Calculated properties

PBEsol run on rhombohedral ScGaAl2N4 (space group No. 160) finished: wavenumber of the lowest-lying optical phonon at the Brillouin zone centre (negative if imaginary) = 131.1 cm-1
PBEsol run on tetragonal IrRhAl2 (space group No. 123) finished: G_VRH = 103.5 GPa, Hill-averaged Young's modulus = 270.0 GPa, highest Γ-point phonon frequency of the simulation cell = 350.3 cm-1, mixing enthalpy with respect to Pm-3m IrAl and Pm-3m RhAl = -3.084 meV per atom, polycrystalline Poisson's ratio ν (Hill average) = 0.304, longitudinal sound speed in the polycrystalline material = 5.797 km/s
HSE06 run on hexagonal-diamond Ge (space group P63/mmc), at 1.5 GPa finished: calculated E_gap = 0.33 eV
r2SCAN run on rhombohedral NaN3 (space group No. 166), -1.6% biaxial strain in the (0001) plane finished: calculated smallest direct gap = 4.804 eV
PBEsol run on cubic SrF2, -3.6% biaxial strain in the (001) plane finished: wavenumber of the lowest-lying optical phonon at the Brillouin zone centre (negative if imaginary) = 237.9 cm-1, average κL at 300 K = 13.32 W m-1 K-1, phonon thermal conductivity κph in the plane normal to c at 300 K = 13.34 W m-1 K-1, phonon thermal conductivity along the c-axis at 300 K = 13.27 W m-1 K-1, average lattice thermal conductivity of the isotopically pure crystal at 300 K = 13.35 W m-1 K-1 [lab value: unstrained SrF2 (Fm-3m): thermal conductivity = 8.5 W/(m K) (single crystal), thermal conductivity = 9.9 W/(m K) (295 K); unstrained SrF2 (cubic, Fm-3m): thermal conductivity = 8.3 W/(m K) (single crystal, 300 K)]
r2SCAN run on cubic LaH2, at 5 GPa finished: electrical resistivity at 300 K = 18.4 micro-ohm cm [lab value: LaH2 (Fm-3m) at ambient pressure: resistivity = 30 μΩ cm (295 K)]
PBE run on LuAsO4 (space group I41/amd) finished: E_f = -2.28 eV atom⁻¹
optB88-vdW run on trigonal Ti2VCN2 (space group No. 156) finished: density of states within about 0.2 eV of the Fermi energy = 0.476 states/eV per atom
PBEsol run on hexagonal NiCu3 (space group No. 187) finished: ρab (phonon-limited, 300 K) = 2.927 micro-ohm cm, phonon-limited resistivity along the c axis at 300 K = 3.986 micro-ohm cm, electron-phonon coupling strength λ = 0.128, average distance an electron travels between collisions at 300 K = 26.75 nm [lab value: Cu0.75Ni0.25 (alloy, Fm-3m): resistivity = 30.6 μΩ cm (polycrystal, 293 K, annealed, nominal composition)]
LDA (VWN) run on O3-NaCoO2 (space group R-3m), -0.5% biaxial strain in the (0001) plane finished: conduction-band effective mass = 1.07 m0
PBE run on orthorhombic Mg4H5F3 (space group No. 44) finished: conduction-band effective mass = 0.53 m0
LDA run on cubic Li8Te3S (space group No. 221) finished: conduction-band effective mass = 0.35 m0
LDA run on anti-CdCl2-type Cs2O (space group R-3m), at 3 GPa finished: atomic volume = 26.3 A^3/atom [lab value: Cs2O (R-3m) at ambient pressure: volume = 33.10 Å³/atom (diffraction)]
r2SCAN run on zinc-blende BN, at 6 GPa finished: atomic volume = 5.8 A^3/atom [lab value: BN (F-43m) at ambient pressure: volume = 5.91 Å³/atom (diffraction)]
PBEsol run on D03 LaMg3 finished: incompressibility = 40 GPa
PBEsol run on orthorhombic W2AgPt (space group No. 25) finished: polycrystalline Poisson's ratio ν (Hill average) = 0.333, longitudinal sound speed in the polycrystalline material = 4.748 km/s, polycrystalline transverse sound velocity = 2.374 km/s, θD from the mean sound velocity = 318.7 K